Computed values

| crystal | symmetry | method | remark | theoretical bandgap [eV] | experiment |
|---|---|---|---|---|---|
| Sr2Zn3O5 | Immm | DFT-HSE06 | - | 2.01 | - |
| Nb2OsH2 | I4/mmm | DFT-r2SCAN | - | 0.00 | - |
| Mg5(PO4)3F | P63/m | DFT-HSE06 | - | 7.24 | - |
| Ag2ZnSiTeS3 | Cm | DFT-HSE06 | - | 1.59 | - |
| BaTiOF4 | Pbcn | DFT-HSE06 | - | 5.06 | - |
| CaMn4O8 | P21/c | DFT-HSE06 | - | 2.87 | - |
| Ba3Ag3Zn | C2/m | DFT-r2SCAN | - | 0.00 | - |
| LaZnSbO | P4/nmm | DFT-HSE06 | - | 0.59 | - |
| Gd4O4Se3 | Cm | DFT-HSE06 | - | 1.69 | Gd4O4Se3 (C2/m): band gap 1.46 eV (powder, diffuse reflectance) |
| Ga2ZrF6 | P-3m1 | HSE06+D3 | - | 2.88 | - |
| PbLa2S4 | I-42d | DFT-HSE06 | - | 2.78 | - |
| Nd2MgNi2 | P4/mbm | DFT-r2SCAN | 4f levels left out | 0.00 | - |
| sulvanite Cu3NbTe4 | P-43m | DFT-HSE06 | - | 1.57 | - |
| InGeTe3 | R-3 | DFT-HSE06 | - | 1.17 | - |
| NaBiSe2 | R-3m | DFT-HSE06 | - | 1.70 | - |
| BaYCuS3 | Cmcm | DFT-r2SCAN | - | 1.42 | - |
| Bi2GeO5 | Cmc21 | DFT-HSE06 | - | 3.75 | Bi2GeO5 (orthorhombic, Cmc21): optical gap 3.35 eV (powder, nanostructure, from absorption edge near 370 nm, nanosheet microflowers, UV-vis diffuse reflectance) |
| CuSbS3 | R-3 | DD-r2SCANH with spin-orbit coupling | - | 0.73 | - |
| orthorhombic HoAlO3 | - | DFT-HSE06 | 4f levels left out | 7.65 | - |
| BaP2 | P21/c | DFT-HSE06 | - | 1.12 | - |
| SbTe5 | P2/m | r2SCAN+rVV10 | - | 0.00 | - |
| CaPbTi2O6 | Pmc21 | DFT-HSE06 | - | 3.35 | - |
| ordered Hf0.8Zr0.2N | I4/m | DFT-r2SCAN | - | 0.00 | - |
| TiSb12O20 | I23 | DFT-HSE06 | - | 3.41 | - |
| Ti2TaGe2 | P4/mbm | DFT-r2SCAN | - | 0.00 | - |
| Tl2Cu2ZrTe4 | C222 | DFT-HSE06 | - | 1.12 | - |
| TiNbSbO6 | Cc | DD-r2SCANH with spin-orbit coupling | - | 3.85 | - |
| BaSe2S | P-421m | DFT-HSE06 | - | 1.92 | - |
| CaAuGa | Pnma | DFT-r2SCAN | - | 0.00 | - |
| Ba3GaSbO7 | I4mm | DFT-HSE06 | - | 2.89 | - |
| Rb2Mg2Si2O7 | P-31m | DFT-HSE06 | - | 6.91 | - |
| Ba3(BO3)As | P63/mmc | r2SCAN0 | - | 3.16 | - |